orthorhombic BiGaO4 (Cmmm) was studied in HSE, where its theoretical least direct gap equals 1.09 eV, its density equals 8.16 g/cm³ and its energy above competing phases equals 124 meV/atom.
tetragonal Nb4CoSi (I422) was studied in r²SCAN, where its largest atomic moment equals 0.73 μB, its magnetisation equals 0.00 T, its size of the spin polarisation at Fermi level equals 0.00 % and its lead of parallel spins over the best other order equals -9.7 meV per magnetic atom.
hexagonal GaHf3N2 (P63/mmc) was studied in a learned potential, quasi-harmonic to first order, on a structure that the potential relaxed and DFT didn't, where its thermal expansion along c at 300 K by a learned potential equals 4.9 10⁻⁶/K.
orthorhombic InSbSe (Pnma) was studied in r²SCAN, where its bulk modulus equals 24 GPa.
Within r2SCANh, LiNbO3-type zinc metastannate is found to have a formation energy of -1.75 eV per atom.
monoclinic ZnScGaO4 (P2/m) was studied in r²SCAN, where its formation energy equals -2.59 eV per atom.
The (221) surface of Pt5ZnAl2 (Cmmm) was studied in r²SCAN, where its surface energy equals 1.69 J/m².
tetragonal Ti4CO (I-4m2) was studied in r²SCAN, where its volume equals 12.9 Å³ per atom.
In experiments on TmVO4 (I41/amd), the band gap is 3.7 eV (optical measurement). TmVO4 (I41/a) was studied in HSE (remark: 4f levels left out), where its theoretical least direct gap equals 4.23 eV and its theoretical band gap with spin-orbit coupling equals 4.22 eV.
Within r2SCAN, harmonic, rhombohedral Ca2AsI (R-3m) (element: Ca) is found to have a lowest optical phonon at Γ (negative if imaginary) by r2SCAN of 60 cm⁻¹, a highest phonon at Γ without the LO shift by r2SCAN of 233 cm⁻¹, a lowest phonon among the waves that double the cell (negative if imaginary) by r2SCAN of 43 cm⁻¹, a most imaginary phonon (negative, or 0 if there is none) by r2SCAN of 0 cm⁻¹, a top of the phonon spectrum by r2SCAN of 255 cm⁻¹ and a mean phonon frequency by r2SCAN of 133 cm⁻¹.
Within r2SCAN+DMFT at 600 K with a fixed double counting, paramagnetic, with an assumed rate for phonons, orthorhombic ErFe2Al (Pmma) is found to have a resistivity at 600 K by DMFT of 117 μΩ cm and a Seebeck coefficient at 600 K by DMFT of -6.7 μV/K.
Mn3Fe4V6O24 (P-1) was studied in r2SCAN+U+rVV10, with HSE06's ε∞, where its static dielectric constant equals 13.1.
Within HSE, SrCa3O4 (C2/m) (temperature: 300) is found to have a lattice thermal conductivity in its best direction at 300 K by the Boltzmann equation in HSE06 of 9.29 W/(m K), a mean lattice thermal conductivity with one isotope of each element at 300 K by the Boltzmann equation in HSE06 of 7.56 W/(m K), a share of the heat-carrying phonons' scattering that is by four-phonon collisions at 300 K by the Boltzmann equation in HSE06 of 7.0 %, a free path beyond which half of the heat is carried at 300 K by the Boltzmann equation in HSE06 of 34.2 nm, a lattice thermal conductivity along a at 300 K by the Boltzmann equation in HSE06 of 7.04 W/(m K) and a lattice thermal conductivity along b at 300 K by the Boltzmann equation in HSE06 of 9.29 W/(m K).
the tetragonal Zr3GeO8(001) surface (I-42m) was studied in r²SCAN, where its surface energy equals 1.34 J/m².
Ho2AgO4 (Cmce) was studied in r²SCAN, where its density equals 8.89 g/cm³ and its energy above competing phases equals 17 meV/atom.
Within r2SCAN, of the electrons alone, at long wavelengths, tetragonal Cu2BeSiTe4 (I-42m) is found to have a birefringence of 0.115 and a refractive index of 3.273.
trigonal Mg3Nb6O11 (P-3m1) was studied in r2SCAN+rVV10, where its magnetic moment equals 0.00 μB per atom.
Within r²SCAN, tetragonal TlCu4Se3 (P4/mmm) is found to have a phonon-limited resistivity at 300 K of 67.0 μΩ cm.
Within r²SCAN, tetragonal dizirconium silicide (I4/mcm) is found to have a phonon-limited resistivity at 300 K along the best direction in r2SCAN of 11.99 μΩ cm, a ratio of the highest to the lowest resistivity by direction in r2SCAN of 2.59, a phonon-limited resistivity at 77 K by Ziman's formula in r2SCAN of 2.42 μΩ cm, a rise of the phonon-limited resistivity with temperature at 300 K in r2SCAN of 0.380 % per K, a Drude lifetime of the electrons at 300 K in r2SCAN of 19.2 fs and a plasma energy in r2SCAN of 3.54 eV.
In experiments on Ba5B4O10F2 (C2/c), the volume is 15.02 Å³/atom (diffraction). Within r²SCAN, monoclinic Ba5B4O10F2 (C2/c) is found to have a volume of 15.1 Å³ per atom.
Experimentally, SnO2 (P42/mnm) has a band gap of 3.6 eV (300 K, optical). Within G0W0@r2SCAN, rutile tin dioxide (P42/mnm) (gap: G0W0, wavelength: 589, thickness: 500) is found to have a theoretical band gap by G0W0 to which the spectrum is moved of 3.31 eV.
Within r²SCAN, the (001) surface of CaHo2Zn3 (P4/mmm) is found to have a work function of 2.29 eV.
Within r²SCAN, tetragonal VRu4Ga3 (I4/mmm) is found to have a density of 10.30 g/cm³, an energy above competing phases of 1 meV/atom, a cohesive energy of 5.25 eV/atom and a states at Fermi level of 0.66 per eV per atom.
In3VO6 (R-3) was studied in r2SCAN+U with independent particles and r2SCAN+U's gap, where absorption reaches 1 per μm (remark: by direct transitions alone, 1.09 eV above the indirect gap), where its photon energy at which absorption reaches 1 per μm equals 1.53 eV.